Crystal	Symmetry	System	Method	Remark	Result	measured
hexagonal Ti2S	P63/mmc	-	GGA-PBEsol	-	formation energy from the elements -1.07 eV per atom	-
trigonal SrCa2N2	P-3m1	-	LAK	-	CBM effective mass 0.28 m0	-
orthorhombic TiNbMo3Al3	Pmm2	-	GGA-PBEsol	-	average DOS within approximately ±0.2 eV of the Fermi level 0.671 states/eV per atom	-
triclinic TaNb2MoC4	P1	Cm order	PET-MAD-S 1.6 (machine-learned potential)	doubtful: the cells may differ in a second way, such as a distortion that only some of them made, so their differences needn't come from the stated change	energy difference ΔE with respect to the C2/m ordered configuration -5.019 meV/atom	-
triclinic LaY5Sc2O12	P1	at 3 GPa	r²SCAN	-	distance from yttrium to the furthest atom in its first coordination sphere 2.349 Å; volumetric strain -1.907 %	-
PdCoO2 delafossite	-	-	optB86b-vdW	-	average DOS within approximately ±0.2 eV of the Fermi level 0.167 states/eV per atom; Fermi-surface average of vF 5.132 10⁵ m/s	-
tetragonal MnCoCdSi	P4mm	-	GGA-PBEsol	-	total magnetic moment per atom 0.62 μB/atom	-
orthorhombic BiNbO4	Cmc21	-1% uniaxial strain along [010]	PET-OMat-S (machine-learned potential)	-	mean atomic volume 14.6 Å³ per atom	unstrained BiNbO4 (P-1): volume = 13.55 Å³/atom (diffraction)
tetragonal Hf3Te	I-4	-	r²SCAN	-	mean atomic volume 22.0 Å³ per atom	-
BaCaY4O8	F-43m	-	MACE-MPA-0 (machine-learned potential)	-	formation energy from the elements -3.44 eV per atom	-
KHgCl3	Pm-3m	-	LDA+SOC	doubtful: it includes the strain energy of another functional's geometry	formation energy from the elements -1.25 eV per atom	KHgCl3 (phase not stated): formation enthalpy = -671.1 kJ/mol
BaAl2ZrO6	R32	at 12 GPa	r²SCAN	-	computed Eg (direct) 3.471 eV	-